Calculated properties

We ran MACE-MPA-0+D3(BJ) (machine-learned potential) on monoclinic Ba2Ca2Zn2Bi3As (space group #8) and found that its mean atomic volume is 30.6 Å^3/atom. We ran rMGGAC on tetragonal Na2HgTe2 (space group #139) and found that its CBM effective mass is 0.32 m0. When rhombohedral In4NPAs2 (space group #160) (+1% strain applied along the [1-100] axis) is calculated with r2SCAN, the cell length a is 4.116 angstrom, the cell parameter along the c axis is 40.31 angstrom, the D_calc is 5.551 g/cc, the mean nearest-neighbour (NN) spacing is 2.441 angstrom, the d_min(P–first shell) is 2.526 angstrom and the distance from P to its farthest first-shell neighbor is 2.562 angstrom. We ran r2SCAN on hexagonal InGaBP3 (space group #186) ((0001) biaxial strain, ε_∥ = -3%, ε_⊥ = 0) (remark: without LO-TO splitting) and found that its maximum zone-center phonon frequency (no LO-TO splitting) is 720 cm-1. When monoclinic La2Sn2S3OCl2 (space group #6) is calculated with MACE-MPA-0 (machine-learned potential), the bulk modulus K is 15 GPa. When monoclinic LuSeO3F (space group #11) (constrained to the InSeO3F lattice) is calculated with r2SCAN, the calculated band gap is 4.04 eV. When Ag2TeI4 (space group I4/m) is calculated with r2SCAN+D3(BJ)-ATM, the CBM effective mass is 0.73 m0. When m-HfO2 (+3% strain applied along the [001] axis) is calculated with PBEsol, the mean atomic volume is 11.5 Å^3/atom. In the lab, unstrained HfO2 (P21/c) shows a volume of 11.53 Å³/atom (diffraction). When monoclinic KRb3AuICl2 (space group #6) is calculated with MACE-MPA-0 (machine-learned potential), the formation enthalpy is -1.49 eV per atom. When Co3Al2Ge2 (space group Immm) is calculated with PBEsol, the mean atomic volume is 12.6 Å^3/atom. We ran SevenNet-l3i5 (machine-learned potential) on rhombohedral K3PS3 (space group #160) and found that its softest optical mode frequency at q = 0 (negative if unstable) is 49.18 cm-1. When Ca3Bi2 (space group P-3m1) is calculated with PBEsol+D3(BJ), the mean atomic volume is 31.9 Å^3/atom.